β-Ge3N4 [P63/m], Pt_Ge center, 1 in 12
functional: HSE06
calculated widest gap near the Fermi level: 1.580 eV
calculated gap between filled and empty levels: 1.580 eV

MnCN2 [R-3m]
functional: DD-PBE0
calculated widest gap near the Fermi level: 2.698 eV
calculated gap between filled and empty levels: 2.698 eV
largest spin moment on one atom: 4.352 μB
expt.: band gap = 3.4 eV (powder, 295 K, N K-edge X-ray emission and absorption)

rock salt CaO, H_O center, 1 in 27
functional: rev-vdW-DF2
calculated widest gap near the Fermi level: 3.657 eV
calculated gap between filled and empty levels: 0.000 eV
expt.: undoped CaO (Fm-3m): band gap = 7.0 eV

Ga4AlP4As [I-4], neutral Li interstitial, 30-atom cell
functional: HSE06
calculated widest gap near the Fermi level: 2.058 eV
calculated gap between filled and empty levels: 0.000 eV